Computed values

| crystal | symmetry | case | expt. | method | remark | result |
|---|---|---|---|---|---|---|
| Y2OSeF2 | R-3m | - | - | r²SCAN | - | lowest optical phonon at the zone centre (negative if imaginary) 70.19 cm⁻¹; mean electronic relative permittivity 4.513; long-wavelength refractive index (mean over directions) 2.124; birefringence (extraordinary less ordinary index) -0.060 |
| As1 Fe1 Sb1 | Pmn21 | - | - | GGA-PBEsol | - | lowest optical phonon at the zone centre (negative if imaginary) 95.04 cm⁻¹ |
| Ba3 O1 S2 | P-3m1 | +2.4% uniaxial strain along [1-100] | - | MACE-MPA-0 (machine-learned potential) | - | lowest optical phonon at the zone centre (negative if imaginary) -47.23 cm⁻¹ |
| Al1 As2 B1 | Pmm2 | -3% biaxial strain in the (001) plane | - | PET-OMat-S+D3(BJ) (machine-learned potential) | - | lowest optical phonon at the zone centre (negative if imaginary) 39.27 cm⁻¹ |
| α-zinc diphosphide | P43212 | +4.5% shear strain between [001] and [100] | unstrained ZnP2 (P41212): refractive index 3.115 (single crystal, at 632.8 nm, along c, 293 K) | r²SCAN | - | lowest optical phonon at the zone centre (negative if imaginary) 59.73 cm⁻¹; mean electronic relative permittivity 9.059; long-wavelength refractive index (mean over directions) 3.010 |
| Al2 As3 Ga1 | Immm | - | - | PET-OMAD-S (machine-learned potential) | - | lowest optical phonon at the zone centre (negative if imaginary) 67.58 cm⁻¹ |
| barium hexafluoronickelate(IV) | R-3 | - | - | CHGNet 0.3.0+D3(BJ) (machine-learned potential) | - | lowest optical phonon at the zone centre (negative if imaginary) 61.35 cm⁻¹ |
| zirconium(IV) chloride | I-42m | - | - | LDA | - | lowest optical phonon at the zone centre (negative if imaginary) 73.27 cm⁻¹ |
| C4 Si1 Ta1 V2 | P3m1 | +2% biaxial strain in the (10-10) plane, other dimensions held | - | r²SCAN | - | lowest optical phonon at the zone centre (negative if imaginary) 80.58 cm⁻¹ |
| Be3 Hg5 S6 Se2 | P3m1 | - | - | GGA-PBEsol | - | lowest optical phonon at the zone centre (negative if imaginary) 10.87 cm⁻¹ |
| tetrataenite (NiFe) | - | - | - | r²SCAN | - | lowest optical phonon at the zone centre (negative if imaginary) 213.3 cm⁻¹ |
| barium silicofluoride | Fm-3m | +4.5% biaxial strain in the (001) plane, other dimensions held | - | GGA-PBEsol | - | lowest optical phonon at the zone centre (negative if imaginary) 54.32 cm⁻¹; mean electronic relative permittivity 1.770; long-wavelength refractive index (mean over directions) 1.330; birefringence (extraordinary less ordinary index) 0.010 |
| In1 Zr3 | Pmmm | - | - | HSE | - | lowest optical phonon at the zone centre (negative if imaginary) 108.3 cm⁻¹ |
| yttrium oxyselenide | P-3m1 | -2% uniaxial strain along [11-20] | - | r²SCAN | - | lowest optical phonon at the zone centre (negative if imaginary) 138.7 cm⁻¹; mean lattice thermal conductivity at 300 K 15.93 W/(m K); lattice thermal conductivity across the c axis at 300 K 16.91 W/(m K); lattice thermal conductivity along the c axis at 300 K 13.99 W/(m K); mean lattice thermal conductivity at 300 K with a single isotope of each element 16.66 W/(m K) |
| Ni2 Sc2 Te1 | P-6m2 | - | - | r²SCAN | - | lowest optical phonon at the zone centre (negative if imaginary) 87.39 cm⁻¹ |
| NbCuSn | P63/mmc | - | - | HISS | doubtful: the run may have ended in a false, metastable or unconverged electronic or spin state | lowest optical phonon at the zone centre (negative if imaginary) -151.7 cm⁻¹ |
| Al1 Fe1 Ni1 Ti1 | F-43m | +4.5% biaxial strain in the (001) plane | - | r²SCAN | - | lowest optical phonon at the zone centre (negative if imaginary) 184.8 cm⁻¹ |
| Co2 Si2 Ta1 | I4/mmm | - | - | r²SCAN | - | lowest optical phonon at the zone centre (negative if imaginary) 128.4 cm⁻¹ |
| MgZn2Cl6 | C2/m | on the lattice of MgCd2Cl6 | - | rVV10 | - | lowest optical phonon at the zone centre (negative if imaginary) 45.61 cm⁻¹ |
| Br6 Pd1 Pt1 | R-3 | - | - | r²SCAN | - | lowest optical phonon at the zone centre (negative if imaginary) 58.46 cm⁻¹ |
| Co3 Ga2 Ge1 | Cmmm | +2.4% shear strain between [100] and [001] | - | MACE-MPA-0 (machine-learned potential) | - | lowest optical phonon at the zone centre (negative if imaginary) 104.2 cm⁻¹ |
| Ga4 O4 Si1 | I-4 | - | - | GGA-PBEsol | - | lowest optical phonon at the zone centre (negative if imaginary) 116.1 cm⁻¹; mean electronic relative permittivity 6.010; long-wavelength refractive index (mean over directions) 2.451 |
| C1 N3 V2 W2 | Pm | - | - | GGA-PBEsol | - | lowest optical phonon at the zone centre (negative if imaginary) 121.5 cm⁻¹ |
| BaLaAu2Sn2 | P-3m1 | - | - | SevenNet-0 (machine-learned potential) | - | lowest optical phonon at the zone centre (negative if imaginary) 14.99 cm⁻¹ |